First-principles data

| Crystal | Symmetry | System | Theory | Remark | Computed electronic band gap [eV] | experimental value |
|---|---|---|---|---|---|---|
| GaAl3P2As2 | Amm2 | pressure: 6 GPa | DFT (LDA) | - | 1.01 | - |
| BaSrCa2O2Te2 | P3m1 | - | DFT (PBEsol) | - | 1.77 | - |
| HfZrTiTe6 | R3 | - | rVV10 | - | 0.00 | - |
| zinc-blende GaSb | F-43m | - | B1WC | - | 0.82 | band gap = 0.67 eV (298 K) |
| alpha-ditantalum carbide | - | +3.6% [11-20]/[1-100] shear strain | HISS | - | 0.00 | unstrained Ta2C (P-3m1): band gap = 0 eV (a metal, no gap) |
| TiTaNbC3 | P4mm | - | DFT (LDA) | - | 0.00 | - |
| Sn2GeSiAs4 | I-42m | - | DFT (PBEsol) | doubtful: it relaxed to a cell whose proportions differ from the given one's by over 8% | 0.00 | - |
| Ti3Si4C7 | R3m | -2% biaxial strain in the (10-10) plane | DD-r2SCANH | - | 1.46 | - |
| half-Heusler TiPtGe | - | biaxially strained by +1.5% in the (110) plane | TPSS | - | 0.77 | - |
| barytocalcite BaCaC2O6 | - | - | AM05 | - | 4.72 | - |
| LuTeCl | P4/nmm | - | WC | - | 0.53 | - |
| AlB3P2Sb2 | Cmm2 | - | r2SCAN+SOC | - | 0.00 | - |
| CaIrO3-type magnesium metagermanate | - | - | hybrid DFT (HSE06) | - | 4.80 | MgGeO3 (Pbca): optical gap = 5.68 eV (polycrystal, 295 K, diffuse reflectance) |
| SrYF5 | P-1 | - | rVV10 | - | 5.39 | - |
| AgTaCl6 | R-3 | pressure: 0.5 GPa | DFT (PBEsol) | - | 1.82 | - |
| AgInGa | Ima2 | constrained to the AgInSn lattice | DFT (LDA) | - | 0.00 | - |